Computed values

compound & symmetry & system & method & result & expt. \\
\hline
Mg6SnO8 & Fm-3m & S substituting for O (6-fold site), 6.25% S & HSE06 hybrid DFT & a 8.705 Å; average nearest-neighbor distance at the 6-coordinate dopant site 2.327 Å; per-atom volume change ΔV/V_0 6.205 % & - \\
Zn3Cd4Te7 & Imm2, no. 44 & Hg at the Cd position (HgCd) (site 4 of 4), 1/8 substitution & HSE06 hybrid DFT & a 4.502 Å; lattice constant b 4.503 Å; c lattice constant 44.93 Å; average nearest-neighbor distance at the 4-coordinate dopant site 2.827 Å; per-atom volume change ΔV/V_0 -0.002 % & - \\
MgHgSe2 & P1 & Li substituting for Hg (site 1 of 2), 1 in 8 & r2SCAN meta-GGA & a 3.989 Å; lattice constant b 6.648 Å; c lattice constant 8.197 Å; average nearest-neighbor distance at the 3-coordinate dopant site 2.557 Å; per-atom volume change ΔV/V_0 -1.605 % & - \\
xilingolite (Bi2Pb3S6) & - & Sn at the Bi position (SnBi) (site 2 of 2), 12.5% Sn doping & r2SCAN meta-GGA & a 13.55 Å; lattice constant b 4.088 Å; c lattice constant 21.14 Å; average nearest-neighbor distance at the 6-coordinate dopant site 2.777 Å; per-atom volume change ΔV/V_0 -0.644 % & - \\
Mo2W3S10 & Cm, no. 8 & - & r2SCAN+D3(BJ) & a 12.48 Å; lattice constant b 3.171 Å; c lattice constant 14.22 Å; density 6.573 g/cm^3; mean nearest-neighbour distance 2.400 Å; β angle of the conventional unit cell 107.3 degrees & - \\
Tl5Nb2S4Cl9 & Immm, no. 71 & Si at the Tl position (SiTl) (6-fold site), 1/10 substitution & r2SCAN meta-GGA & a 7.443 Å; lattice constant b 8.984 Å; c lattice constant 15.76 Å; average nearest-neighbor distance at the 6-coordinate dopant site 2.919 Å; per-atom volume change ΔV/V_0 -1.356 % & - \\
Hf2NiAg3 & P4mm & - & DFT (PBEsol) & a 3.412 Å; c lattice constant 8.701 Å; density 12.12 g/cm^3; mean nearest-neighbour distance 2.748 Å; minimum interatomic distance 2.666 Å & - \\
RbAgO2 & C2/c & N substituting for O, 1 in 16 & HSE06 hybrid DFT & a 7.013 Å; lattice constant b 9.277 Å; c lattice constant 5.815 Å; average nearest-neighbor distance at the 2-coordinate dopant site 1.988 Å; per-atom volume change ΔV/V_0 0.516 % & - \\
orthorhombic NiGe & - & - & DFT (PBEsol) & a 5.320 Å; lattice constant b 3.442 Å; c lattice constant 5.734 Å; density 8.308 g/cm^3; mean nearest-neighbour distance 2.324 Å; minimum interatomic distance 2.324 Å & a = 5.381, b = 3.428, c = 5.811 Å (diffraction, on the paper's own axes) \\
Ni12Co3Fe & P4/mmm, no. 123 & Mn at the Co position (MnCo) (site 1 of 2), 16.7% Mn doping & r2SCAN meta-GGA & a 3.491 Å; c lattice constant 14.12 Å; average nearest-neighbor distance at the 12-coordinate dopant site 2.493 Å; per-atom volume change ΔV/V_0 0.599 % & - \\
B4PAs2Sb & R3m, no. 160 & Si at the B position (SiB) (next to 4 As), 1/16 substitution & r2SCAN meta-GGA & a 3.467 Å; c lattice constant 33.82 Å; average nearest-neighbor distance at the 4-coordinate dopant site 2.282 Å; per-atom volume change ΔV/V_0 2.916 % & - \\
Pt2YMg & - & thin film exposing the (110) face, ~7 Å thick & DFT (PBEsol) & a 4.899 Å; lattice constant b 6.049 Å; mean nearest-neighbour distance 2.754 Å; vertical distance between the top and bottom atoms 5.077 Å & - \\
InAu5Mn & P4/mmm, no. 123 & Sn at the In position (SnIn), 1/4 substitution & r2SCAN meta-GGA & a 4.029 Å; c lattice constant 8.247 Å; average nearest-neighbor distance at the 8-coordinate dopant site 2.873 Å; per-atom volume change ΔV/V_0 0.234 % & - \\
IrGe4 & P3121 & Sc substituting for Ir, 16.7% Sc & r2SCAN meta-GGA & a 6.229 Å; c lattice constant 8.066 Å; average nearest-neighbor distance at the 8-coordinate dopant site 2.804 Å; per-atom volume change ΔV/V_0 2.882 % & - \\
GeBi2Te4 & R-3m, no. 166 & Be at the Ge position (BeGe), 1/4 substitution & r2SCAN+rVV10 & a 4.346 Å; c lattice constant 41.78 Å; average nearest-neighbor distance at the 6-coordinate dopant site 2.954 Å; per-atom volume change ΔV/V_0 0.368 % & - \\
CoIr6Ru5 & Immm, no. 71 & - & r2SCAN meta-GGA & a 3.792 Å; lattice constant b 7.605 Å; c lattice constant 11.39 Å; density 17.36 g/cm^3; mean nearest-neighbour distance 2.668 Å; mean bond length at the Ir site for 12-fold coordination 2.685 Å & - \\